With DFT-r2SCAN, we obtain for the (0 1 0) facet of HfNiGe (Pnma) (5.7 Å thick film) an electron work function of 4.5 eV. Calculations on Hf$_{2}$PtSe$_{4}$Te$_{2}$ (Cm) with PET-MAD-S 1.6+D3(BJ) (machine-learned potential) (remark: doubtful: the cell is unstable against strain in DFT) yield a polycrystalline shear modulus in the Voigt-Reuss-Hill approximation of 20.32 GPa, a Young's modulus (Voigt–Reuss–Hill average) of 50.54 GPa and a ν (Hill average) of 0.244. With DFT-PBEsol, we obtain for a neutral Sr interstitial (Sr$_\text{i}$) in SrLa$_{4}$Te$_{5}$ (I4/mmm) (relative to the pure elements, supercell of 30 atoms) a defect formation enthalpy ΔH$_{f}$ of 4.0 eV. With v2-sregTM, we obtain for a (100) film of PtPdZn$_{4}$ (~8 Å thick, indexed on the ordered crystal's axes) an electron work function of 3.9 eV. With MACE-MPA-0 (machine-learned potential), we obtain for Ta$_{2}$WGe$_{6}$ (C222) a K$_{0}$ of 179 GPa. With DFT-r2SCAN, we obtain for the (001) surface of Ti2VSi6 (C222) (12.9 Å film) a surface energy γ of 1.9 J/m^2. With DFT-PBEsol, we obtain for Ge substituting for Co in a sheet of CoAlCl6 (1 in 4) (remark: doubtful) an electron affinity of 5.8 eV. With DFT-PBEsol, we obtain for Ge substituting for In (site 2 of 2) in In3Al2As5 (I-4m2) (1 in 9) (remark: doubtful: it relaxed to a cell whose proportions differ from the given one's by over 8%) a substitution energy E$_{sub}$ of 1.0 eV. Calculations on a Cl-on-O substitution (ClO) (site 1 of 2) in Mg$_{2}$ScNbO$_{6}$ (R3) (substituted fraction x = 1/24) with DFT-HSE06 yield a computed maximum bandgap in the neighbourhood of the Fermi energy of 3.506 eV, a computed highest occupied to lowest unoccupied eigenvalue gap of 1.778 eV, a net spin magnetisation per cell of 1 μ_B and a largest atomic spin magnetic moment of 0.497 μ_B. With PBEsol+DMFT, we obtain for La substituting for Ca in BaCaCuBiO5 (P4mm) (1 in 4) a max. long-lived d moment (PM state) of 0.025 μ_B and an instantaneous d-shell moment (maximum over sites) of 0.367 μ_B. Calculations on a neutral Ni antisite on the La site (NiLa) in La$_{2}$Ni$_{4}$AgSi$_{3}$ (P$\bar{4}$m2) (relative to the pure elements, supercell of 30 atoms) with DFT-r2SCAN yield a defect formation enthalpy ΔH$_{f}$ of 3.6 eV. With r2SCAN+rVV10, we obtain for Sc$_{4}$Co$_{2}$Cu (R$\bar{3}$m) an atomic volume of 17 Å^3/atom. With PBEsol+U, we obtain for a Se-on-vanadium substitution (Se$_\text{V}$) in CaV$_{2}$O$_{6}$ (C2/m) (substituted fraction x = 1/6) a net spin magnetisation per cell of 1 μ_B and a largest atomic spin magnetic moment of 0.180 μ_B. With DFT (LDA), we obtain for a neutral Al antisite on the Ga site (AlGa) in a sheet of GaAlSe$_{3}$ (60 atoms per supercell) an electron affinity of 4.3 eV. Calculations on Ba$_{3}$Lu$_{4}$O$_{9}$ (R32) with DD-r2SCANH yield a computed bandgap of 5.6 eV. As measured, Ba3Lu4O9 (R3) has a band gap of 5.64 eV (powder, diffuse reflectance). With PBEsol+SOC, we obtain for the (1 0 0) facet of CeNi$_{2}$P$_{2}$ (I4/mmm) (5.8 Å thick film) an electron work function of 3.8 eV. Calculations on V$_{6}$IrRh (Pm$\bar{3}$) with MACE-MPA-0 (machine-learned potential) yield a mixing enthalpy with respect to Pm$\bar{3}$n V$_{3}$Ir and Pm$\bar{3}$n V$_{3}$Rh of -0.474 meV atom⁻¹. Calculations on Hf5ZrAl2C2 (Amm2) with DFT-r2SCAN yield an atomic volume of 17 Å^3/atom. With DFT-HSE06, we obtain for a neutral Ni antisite on the Ru site (NiRu) in WRuNi$_{2}$ (P4/mmm) (32 atoms per supercell) an average DOS within approximately ±0.4 eV of the Fermi level of 0.588 states/eV per atom. With DFT-r2SCAN, we obtain for a neutral Br monovacancy (VBr) in Sb$_{4}$O$_{5}$Br$_{2}$ (P2$_{1}$/c) (44 atoms per supercell) a net spin magnetisation per cell of 1 μ_B and a largest atomic spin magnetic moment of 0.146 μ_B. With DFT-PBEsol, we obtain for a (100) film of SrFeCoSi2 (about 12 Å thick, with Ca for the outermost Sr) an average DOS within approximately ±0.2 eV of the Fermi level of 0.648 states/eV per atom, a degree of spin polarisation around E$_{F}$ of -6.21 % and a largest atomic spin magnetic moment of 1.744 μ_B. Calculations on BaAgAlGe2 (I-4m2) with vdW-DF2 yield an average DOS within approximately ±0.4 eV of the Fermi level of 0.341 states/eV per atom. Calculations on a neutral Mn monovacancy (VMn) in Ba$_{3}$Mn$_{2}$WO$_{9}$ (P$\bar{3}$m1) (relative to the pure elements, supercell of 30 atoms) with DFT-HSE06 (remark: doubtful: it includes the strain energy of another functional's geometry) yield a defect formation enthalpy ΔH$_{f}$ of 5.4 eV. With DFT-r2SCAN, we obtain for Ga substituting for B in Ta2CrB2 (P4/mbm) (1 in 12) a cell length a of 5.973 Å, a cell length c of 3.255 Å, a mean distance between the dopant and the closest atom of 2.075 Å and a ΔV$_{atom}$/V$_{atom}$ of 2.949 %.